Simulation summary

Task: estimate the DFT (PBE) result for Na4SnTe4 (sodium tin telluride) (P-42_1c, No. 114).
Answer: cell volume per atom 34.7 Å³/atom
Experimentally, Na4SnTe4 (P212121) has a volume of 32.46 Å³/atom (diffraction).

Task: estimate the r2SCAN meta-GGA result for KMgO9P3 (R3, No. 146).
Answer: theoretical density 2.38 g/cm3, energy above the convex hull of competing phases -16 meV per atom and cohesive energy of the solid 5.29 eV per atom

Task: estimate the r2SCAN meta-GGA result for V8N (vanadium nitride) (P4_2/mnm, No. 136).
Answer: cell volume per atom 12.4 Å³/atom

Task: estimate the r2SCAN meta-GGA result for BaCuScSe3 (Cmcm).
Answer: theoretical density 5.53 g/cm3, energy above the convex hull of competing phases -57 meV per atom and cohesive energy of the solid 4.66 eV per atom